First-principles data

Bi₃LiS₅ (P1̄)
functional: r²SCAN+rVV10
static dielectric constant: 97.3

Ti₅Sc₂O₁₃ (C2/c)
functional: DFT (r2SCAN)
D_calc: 4.17 g/cm3
E_hull (compound itself excluded from the hull): 20 meV atom⁻¹
cohesive energy of the solid: 6.86 eV/atom

TaSiN3 (C2/m)
functional: DD-RSH-CAM with spin-orbit coupling
calculated DD-RSH-CAM minimum direct gap minus fundamental gap: 0.48 eV

YCa₃Se₃I (Pm3̄m)
functional: r²SCAN+rVV10
formation energy from the elements: -1.89 eV/atom

CoTe2 (Pnma)
functional: DFT (r2SCAN)
mean atomic volume: 22.3 Å³ per atom
measured: CoTe2 (Pnnm): volume = 21.60 Å³/atom (diffraction)

In₃Au₂Cs (R3̄m)
functional: DFT (r2SCAN)
D_calc: 7.83 g/cm3
E_hull (compound itself excluded from the hull): 38 meV atom⁻¹
cohesive energy of the solid: 2.76 eV/atom
density of states at the Fermi level: 0.26 per eV per atom

HfZrRu2 (Fm-3m), spin-orbit: if heavy
functional: Ziman's formula (on r²SCAN's electron-phonon coupling, with PBEsol's spin-orbit correction)
temperature coefficient of the phonon-limited resistivity at 300 K (r2SCAN, with any spin-orbit correction): 0.371 % per K

AlAsO4 (Cmcm)
functional: DFT (r2SCAN)
r2SCAN-BTE κ_l ∥ a at 300 K: 22.02 W/mK
lattice thermal conductivity along the b axis at 300 K (BTE, r2SCAN): 19.06 W/mK
r2SCAN BTE lattice thermal conductivity along c at 300 K: 13.56 W/mK
mean free path above which phonons carry half of the heat at 300 K (Boltzmann transport, r²SCAN): 44.1 nm
direction-averaged phonon thermal conductivity of the isotopically pure crystal at 300 K from the Boltzmann transport equation with r2SCAN: 18.23 W/mK
4ph scattering rate Γ_4ph normalised by the total rate for heat-carrying modes at 300 K (BTE with r2SCAN force constants): 3.0 %

InAuCuSb (P3m1)
functional: DFT (r2SCAN)
D_calc: 9.98 g/cm3
cohesive energy of the solid: 3.19 eV/atom
density of states at the Fermi level: 0.297 per eV per atom

BeGa2GeN4 (I-42m)
functional: hybrid DFT (HSE06)
calculated band-gap energy: 3.85 eV

Sr2BiI (R-3m), temperature: 300
functional: Boltzmann equation in r²SCAN+rVV10
directionally averaged lattice thermal conductivity κ_L at 300 K from the r2SCAN phonon BTE: 1.05 W/mK
minimum over directions of the lattice thermal conductivity κ_l at 300 K from r2SCAN Boltzmann transport: 0.87 W/mK
highest-to-lowest directional ratio of lattice thermal conductivity κ_l at 300 K obtained by solving the BTE with r2SCAN force constants: 1.32
mean relative spectral width of the phonon modes at 300 K from Boltzmann transport theory at the r²SCAN level: 3.49 %
off-diagonal fraction κ_OD/κ_L at 300 K (BTE, r2SCAN): 5.79 %

perovskite InBiO₃ (Pna2₁)
functional: r²SCANh
total magnetic moment per atom: 0.00 Bohr magnetons per atom